First-principles data

crystal; space group; case; experimental value; theory; remark; result
Cu2GeSe3; Cc; (010) facet; -; DFT (r2SCAN); -; surface energy σ 0.43 J/m2
DyRhSi; Pnma; (201) facet; -; DFT (r2SCAN); -; surface energy σ 1.55 J/m2
orthorhombic Sr2Si; Pnma; -; formation enthalpy -0.4115 eV/atom (powder, 298 K, Knudsen effusion mass spectrometry and weight loss); DFT (r2SCAN); -; formation energy per atom -0.46 eV atom⁻¹
Ta5Ge3; I4/mcm; -; -; DFT (r2SCAN); -; bulk modulus B_0 210 GPa
YZnC; Cmcm; -; -; rev-vdW-DF2; -; atomic volume 15.6 Å³ per atom
Rh2TaGa; Fm-3m; -; -; DFT (r2SCAN); the magnetic order is undecided; "maximum atomic magnetic moment μ_max 0.24 Bohr magnetons; μ_0M_s 0.12 T; modulus of the electron spin polarization P(E_F) 10 %; energy by which FM order is favored over the best competing order 2 meV per magnetic atom"
Cd2Ga2O5; R3m; (10-11) surface; -; DFT (r2SCAN); -; surface energy σ 0.71 J/m2
HfNbC2; C2/m; (31-1) facet; -; RPBE; -; "DFT (RPBE) adsorption energy for C* 2.89 eV; DFT (RPBE) adsorption energy for O* 0.18 eV; RPBE adsorption energy difference E_ads(C) − E_ads(O) 2.71 eV"